Calculated properties

[HSE06 hybrid DFT] HfPtZn2 [F-43m]: density of states within about 0.2 eV of the Fermi level = 0.317 states/eV per atom, mean Fermi velocity = 5.052 10⁵ m/s, shear modulus (Hill average) = 31.02 GPa, Young's modulus (Hill average) = 87.00 GPa, elastic constant C11 = 159.7 GPa, elastic constant C12 = 142.6 GPa
[vdW-DF-C09] LiRuF6 [P312], +2% biaxial strain in the (11-20) plane: volume = 12.0 Å³ per atom
[DFT (PBEsol)] β-MoGe2 [I4/mmm], -1.2% uniaxial strain along [100]: volume = 14.7 Å³ per atom; vs expt.: unstrained MoGe2 (Pnma): volume = 15.65 Å³/atom (diffraction)
[evGW@r2SCAN] NaCl-type MgSe, sheared by +1.8% between the [110] and [001] axes: calculated band gap = 3.35 eV; vs expt.: unstrained MgSe (zinc blende, F-43m): band gap = 4.05 eV (300 K)
[DFT (PBEsol)] SnSi2 [#74], biaxially strained by -2.25% in the (001) plane, cell otherwise fixed: density of states within about 0.2 eV of the Fermi level = 0.170 states/eV per atom, energy relative to the unstrained cell = 12.83 meV/atom, mean in-plane stress, positive in tension = -3.787 GPa
[r2SCAN+D3(BJ)] δ-AuSn [#194], biaxially strained by -2.4% in the (0001) plane: volume = 21.8 Å³ per atom; vs expt.: unstrained AuSn (P63/mmc): volume = 22.35 Å³/atom (diffraction)
[r2SCAN+D3(BJ)+SOC] Hf3Ta3Sn2 [#155]: volume = 19.7 Å³ per atom
[SG4] ordered Sn0.25Ge0.375Si0.375 [#8]: volume = 24.1 Å³ per atom
[PET-OMat-S (machine-learned potential)] BaMgCdGe2 [#22]: volume = 25.5 Å³ per atom
[vdW-DF-C09] In2PbBr6 [#146] (remark: without LO-TO splitting): highest zone-center phonon = 193 cm⁻¹
[PET-OMat-S (machine-learned potential)] Ga5AlPBi5 [P3m1] (remark: without LO-TO splitting): highest zone-center phonon = 301 cm⁻¹
[DFT (PBEsol)] RbK2Cu3P2 [R-3m] (remark: doubtful): static dielectric constant = 11.7
[r2SCAN meta-GGA] La2MnCoSi6 [Amm2], -1.5% biaxial strain in the (001) plane: lattice constant a = 5.839 Å, lattice constant b = 5.822 Å, lattice constant c = 9.852 Å, density = 5.555 g/cm³, mean distance to the nearest neighbour = 2.419 Å, shortest distance from Si to its first shell of neighbours = 2.260 Å
[r2SCAN meta-GGA] ordered In0.25Al0.75As0.5P0.5 [#156]: lowest optical phonon at the zone centre (negative if imaginary) = 54.17 cm⁻¹
[r2SCAN meta-GGA] HfZrPtSe3STe2 [#8] (remark: doubtful: it includes the strain energy of another functional's geometry): energy of mixing from Hf2PtSe3STe2 and Zr2PtSe3STe2 in the Cm structure = -1.310 meV/atom
[HISS] Rb2AgRhH6 [#164]: volume = 16.7 Å³ per atom
[vdW-DF3-opt1] AgRhF4 [#65]: formation energy = -1.36 eV per atom
[r2SCAN meta-GGA] Cr3Co6InGa2 [Immm]: density of states within about 0.4 eV of the Fermi level = 0.886 states/eV per atom, spin polarisation near the Fermi level = 43.06 %, highest zone-centre vibration of the computed cell = 285.9 cm⁻¹, largest spin moment on one atom = 1.878 μB, energy of mixing from CrCo2In and CrCo2Ga in the Fm-3m structure = 11.59 meV/atom
[PET-OMAD-S (machine-learned potential)] ZrAuIn [#216]: volume = 22.0 Å³ per atom
[vdW-DF2] PbTa2O6 [#12] (remark: without LO-TO splitting): highest zone-center phonon = 786 cm⁻¹
[DFT (PBEsol)] Sr2AuN [#160]: bulk modulus = 49 GPa
[DFT (PBEsol)] CaNi3ZnAl [#10]: bulk modulus = 114 GPa
[DFT (PBEsol)] Ag2BiAsO6 [#5], +1.2% axial strain in the [100] direction (remark: without LO-TO splitting): highest zone-center phonon = 607 cm⁻¹
[r2SCAN meta-GGA] SrAgCuGe2 [#119]: formation energy = -0.35 eV per atom
[DFT (PBEsol)] Ta2NbWRu2 [#65], +1.5% axial strain in the [001] direction (remark: without LO-TO splitting): highest zone-center phonon = 240 cm⁻¹
[HSE12s] TaSi [#109], same cell size and shape as TaAs: density of states within about 0.2 eV of the Fermi level = 0.708 states/eV per atom, mean Fermi velocity = 2.682 10⁵ m/s
[HSE06 hybrid DFT] A15 Mo3Sn: calculated band gap = 0.00 eV
[DFT (PBEsol)] ZrGe2C3 [#44]: transverse speed of sound in a polycrystal = 3.073 km/s, elastic Debye temperature = 433.9 K
[r2SCAN meta-GGA] RhNiMgIn [#47] (remark: doubtful: the cell and its end members may not have kept one structure): energy of mixing from RhNiMg2 and RhNiIn2 in the P4/mmm structure = -84.84 meV/atom
[HSE06 hybrid DFT] chalcopyrite Ga0.5Al0.5As: calculated smallest direct gap = 2.079 eV
[vdW-DF-cx] LiVCoAl [#216]: formation energy = -0.25 eV per atom
[MN15-L] CdPb3S3Se [R3m]: calculated band gap = 0.74 eV